| Compound | Space group | Case | expt. | Functional | Remark | Result |
|---|---|---|---|---|---|---|
| (11-20)-oriented trigonal SrZn2Sb2 surface | P-3m1, No. 164 | film thickness 4.5 Å | - | DFT-PBEsol | - | conduction band minimum below the vacuum level 3.06 eV |
| orthorhombic HfZr3O8 | Pmm2, No. 25 | Va_O× (site 4 of 6), 24-atom supercell | - | DFT-PBEsol | - | calculated widest gap in the density of states around EF 2.579 eV; calculated gap between the highest occupied and lowest unoccupied levels 0.912 eV |
| tetragonal MgCd3Cu8 | P-4m2, No. 115 | - | - | DFT-PBEsol | - | volume 14.1 Å3/atom |
| trigonal Sn4S3Se4Te | P3m1, No. 156 | As_S (site 2 of 3), 16.7% As substitution | - | r²SCAN+D3(BJ) | - | unit-cell edge length a 3.807 Å; cell length c 24.45 Å; average of the 3 shortest interatomic distances from the doping site 2.782 Å; relative change in mean atomic volume -0.650 % |
| (10-10)-oriented hexagonal TiPdGe surface | P-62m, No. 189 | film thickness 3.8 Å | - | DFT-PBEsol | - | surface energy 1.94 J/m2 |
| cubic CsKAgSbCl6 | F-43m, No. 216 | - | - | PBE+D3 | - | heat of formation -1.41 eV per atom |
| tetragonal AlCu | P4/mmm, No. 123 | H_i×, aluminum-rich, 32 atoms/cell | - | PBE+D3 | doubtful: it includes the strain energy of another functional's geometry | formation energy E_f 0.98 eV |
| monoclinic Ge2BiSbTe5 | Cm, No. 8 | - | - | PW91 | doubtful: it includes the strain energy of another functional's geometry | excess enthalpy over a mechanical mixture of Cm Ge2Bi2Te5 and Cm Ge2Sb2Te5 1.487 meV atom⁻¹ |
| marcasite-type FeSe2 | - | Ir_Fe, sublattice concentration 1/8 | - | DFT-PBE | doubtful | total spin moment ms of the cell 0.990 Bohr magnetons; maximum site-projected spin moment 0.208 Bohr magnetons |
| CaTiO3 | Imma | - | CaTiO3 (Pnma): formation enthalpy -1660.6 kJ/mol (298 K) | SevenNet-l3i5 (machine-learned potential) | - | heat of formation -3.14 eV per atom |
| hexagonal close-packed Ru | - | Va_Ru×, 36-atom simulation cell, with respect to the elemental phases | - | DFT (r2SCAN) | doubtful: it includes the strain energy of another functional's geometry | formation energy E_f 2.97 eV |
| (110)-oriented bcc In surface | - | film thickness 10.8 Å | - | DFT-PBE | - | mean distance to the closest neighbouring atom 3.230 Å; distance between the top and bottom atomic planes of the slab 7.884 Å; smallest interatomic separation 3.197 Å |
| ZnAl2O4 | I41/amd | Hg substituting for Al, 1 in 8 | - | DFT-PBEsol | - | unit-cell edge length a 5.808 Å; cell length c 8.263 Å; average of the 6 shortest interatomic distances from the doping site 2.222 Å; relative change in mean atomic volume 4.926 % |
| anhydrite (CaSO4) | Cmcm, No. 63 | (001) facet, film thickness 10.5 Å | - | DFT-PBEsol | - | calculated direct band gap 6.183 eV |
| tetragonal Ta2Mo2CN | I-4m2, No. 119 | Sb_Mo, sublattice concentration 1/10 | - | DFT-PBEsol | - | unit-cell edge length a 4.378 Å; cell length c 8.001 Å; average of the 3 shortest interatomic distances from the doping site 2.374 Å; relative change in mean atomic volume 1.750 % |
| melonite (NiTe2) | - | (10-10) facet, film thickness 13.3 Å | NiTe2 (P-3m1): work function 4.5 eV (single crystal, (0001) face, 300 K, low-energy cutoff in two-photon photoemission) | DFT (LDA) | - | work function 4.94 eV |